Q: What does PET-OMAD-S (machine-learned potential) give for BN in F-43m (remark: doubtful: it includes the strain energy of another functional's geometry)?
A: The relative energy E_rel (reference: P63/mmc structure) is -37.72 meV per atom.

Task: estimate the GFN1-xTB (tight binding) result for a 2D sheet of MoS2 (biaxially strained in plane by +1%).
Answer: total energy per atom referenced to zero strain 2.338 meV per atom and average in-plane stress (tensile positive) 1.033 N/m

Task: estimate the PBE result for TaVO5 in P1 (fixed TaNbO5 cell) (remark: doubtful).
Answer: calculated band gap 1.54 eV

Q: What does PBEsol give for Pb2SnS3 in P-3m1?
A: The V/N is 25.0 A^3/atom.

Task: estimate the MACE-MPA-0+D3(BJ) (machine-learned potential) result for GaAl2BN4 in Amm2 (remark: without LO-TO splitting).
Answer: highest optical phonon frequency at Γ 1118 cm^-1

Task: estimate the MACE-MPA-0 (machine-learned potential) result for Hf5NbC3N3 in P3m1.
Answer: lowest optical phonon frequency at Γ (imaginary shown as negative) 63.45 cm^-1

Q: What does LDA give for elpasolite Cs2NaInCl6?
A: The calculated band gap is 3.09 eV.
In experiments on Cs2NaInCl6 (Fm-3m), the optical gap is 4.9 eV (powder, UV-vis absorption).

Q: What does optB88-vdW give for Sn5MgO6 in P4mm?
A: The calculated band gap is 0.58 eV.

Q: What does PET-OMat-S (machine-learned potential) give for Sr2Ag5Zn5 in P6mm?
A: The shear modulus (VRH average) is 24.70 GPa, the isotropic Young's modulus in the Voigt–Reuss–Hill (VRH) scheme is 64.92 GPa, the C11 is 86.67 GPa, the C12 is 36.87 GPa, the C13 is 44.10 GPa and the C33 is 104.7 GPa.

Q: What does PBE give for MgZn3SnO6 in R3m?
A: The V/N is 12.3 A^3/atom.

Task: estimate the PBEsol result for B4 MgO (under +3% shear between [11-20] and [1-100]).
Answer: total energy per atom referenced to zero strain 1.558 meV per atom and shear stress 1.355 GPa

Task: estimate the PBEsol result for ordered Cd0.25Zn0.75O in P3m1 (+0.75% (0001) biaxial strain).
Answer: strain component in the direction normal to (0001) -0.770 %